Simulation summary

Formula & Symmetry & Case & Functional & Remark & Result & measured \\
\hline
ordered Cd0.25Zn0.75S0.5Se0.5 & P3m1 & neutral missing Se atom (next to 3 Cd and 1 Zn), 32-atom cell, from the pure elements & PBEsol & - & defect formation enthalpy ΔHf 1.53 eV & - \\
ordered AgIn0.5Al0.5Se2 & I-4 & (100) facet, 9.0 Å film & PBE+D3(BJ) & - & computed lowest direct bandgap 0.747 eV & - \\
KBa3 & P63/mmc & - & PBEsol & - & V/N 61.8 Å3/atom & - \\
Sc2VN3 & - & (10-10)-oriented slab, about 8 Å thick ({211} on the underlying cubic axes), with Lu for the outermost Sc & rev-vdW-DF2 & - & magnetic moment per atom 0.06 Bohr magnetons per atom & - \\
HfGeO4 & Cmmm & - & PBE & - & V/N 11.3 Å3/atom & HfGeO4 (I41/a): volume = 10.34 Å³/atom (diffraction) \\
ordered Ta0.5Nb0.5Co3 & Fm-3m & - & rev-vdW-DF2 & - & N(E) within ~0.4 eV of EF 1.025 states/eV per atom & - \\
ordered MgSn0.5Si0.5N2 & I-4 & - & MACE-MPA-0 (machine-learned potential) & - & bulk elastic modulus 140 GPa & - \\
zinc-blende SnC & - & Bi dopant on a Sn site, 1 in 16 & r²SCAN & - & substitution energy E_sub 2.60 eV & - \\
TiO2 & Pnma & (010) surface, 3.7 Å film & PBEsol & - & electron affinity χ 4.18 eV & TiO2 (rutile, P42/mnm): electron affinity = 4 eV (single crystal, derived from Au barrier height, assuming effective mass 9 m0, Au Schottky barrier) \\
NiFe & R-3m & (11-20) facet, 8.7 Å film & PBEsol & - & average nearest-neighbor distance ⟨dNN⟩ 2.406 Å; film thickness measured between the outermost atomic centers 7.365 Å; closest atom–atom distance 2.372 Å & - \\
CuSe2 & Pnnm & - & r2SCAN+rVV10 & - & N(E) within ~0.2 eV of EF 0.486 states/eV per atom & - \\
Cu5PdP2As2 & Fmm2 & - & PET-OMAD-S (machine-learned potential) & - & bulk elastic modulus 96 GPa & - \\
Co2PdNi & R-3m & (11-20) facet, 6.4 Å film & PBEsol & - & surface energy per unit area 2.29 J/m^2 & - \\
PbSn2SSe2 & P-3m1 & (10-10) surface, 3.6 Å film & PBE & - & electron affinity χ 4.11 eV & - \\
Ti3GeO8 & P2/m & neutral O vacancy (site 4 of 4), 48-atom cell, from the pure elements & r²SCAN & doubtful: it includes the strain energy of another functional's geometry & defect formation enthalpy ΔHf 4.86 eV & - \\
SiSe2 & P21/c & Cl dopant on a Se site (site 1 of 4), 3.12% Cl & r2SCAN+D3(BJ) & - & computed largest Eg near the Fermi energy 1.381 eV; computed energy gap between occupied and unoccupied states 1.381 eV & undoped SiSe2 (phase not stated): band gap = 2.4 eV \\